Computed values

Crystal  Symmetry  Method  Volume per atom [Å³/atom]  measured
Co$_{2}$Sb$_{2}$Se$_{5}$  P2/m, no. 10  r2SCAN+rVV10  21.5  -
PbRhO$_{3}$  Cmcm, no. 63  DFT-r2SCAN  12.3  -
modderite (CoAs)  -  r2SCAN+rVV10  13.1  volume = 13.52 Å³/atom (diffraction)
LaYIrO$_{5}$  P2$_{1}$, no. 4  DFT-r2SCAN  12.4  -